| Compound | Symmetry | System | Method | Remark | Result | experiment |
|---|---|---|---|---|---|---|
| Li2GaBO4 | I-4, No. 82 | - | SCAN+rVV10 | - | mean electron mass 0.55 electron masses | - |
| KRbCa2AsSb | P4mm, No. 99 | - | LDA | - | volume 34.7 Å³ per atom | - |
| NbPd2 | Immm | - | LAK | - | density of states within about 0.2 eV of the Fermi level 0.575 states/eV per atom; mean Fermi velocity 5.828 10⁵ m/s | - |
| NaLa2RuO6 | C2/m, No. 12 | - | LDA | not the ground state; doubtful: it includes the strain energy of another functional's geometry | energy of formation -2.70 eV per atom | - |
| CdGa2GeO6 | P-3m1, No. 164 | - | SevenNet-l3i5+D3(BJ) (machine-learned potential) | without LO-TO splitting | top optical phonon 752 cm⁻¹ | - |
| Pd5Sn | R32 | - | SCAN+rVV10 | - | energy of formation -0.34 eV per atom | - |
| CdHg3Te4 | P-4m2 | - | revTPSS | - | calculated band gap 0.00 eV | - |
| BeZnTe2 | P-4m2, No. 115 | - | WC | doubtful: it includes the strain energy of another functional's geometry | energy of mixing from ZnTe and BeTe in the F-43m structure 18.63 meV/atom | - |
| Sc2YAl2N5 | R3m, No. 160 | -1.5% (0001) biaxial strain | HISS | without LO-TO splitting | top optical phonon 790 cm⁻¹ | - |
| In6NP5 | P3m1, No. 156 | - | GFN1-xTB (tight binding) | - | volume 25.1 Å³ per atom | - |
| AgAlO2 | P63/mmc, No. 194 | - | PET-OMat-S (machine-learned potential) | - | volume 11.4 Å³ per atom | volume 11.09 Å³/atom (diffraction) |
| Li3RhO4 | Cmmm, No. 65 | +2% (010) biaxial strain | TASK | - | net moment 0.00 μB per atom | - |
| KAsF6 | R-3, No. 148 | - | r2SCAN | without LO-TO splitting | top optical phonon 678 cm⁻¹ | highest zone-centre phonon 703 cm⁻¹ (powder, infrared absorption) |
| AgAuCuSbTe4 | P222 | on the lattice of AgAuCuVTe4 | PBEsol | without LO-TO splitting | top optical phonon 145 cm⁻¹ | - |
| Ag2HgSnS2Se2 | Fmm2 | -2.4% biaxial strain in the (001) plane | LDA | - | energy relative to the unstrained cell 4.424 meV/atom; mean in-plane stress, positive in tension -1.204 GPa | - |
| Sb4O2S2TeSe | Cm, No. 8 | uniaxially strained by +2% along [010] | PET-OMat-S+D3(BJ) (machine-learned potential) | without LO-TO splitting | top optical phonon 559 cm⁻¹ | - |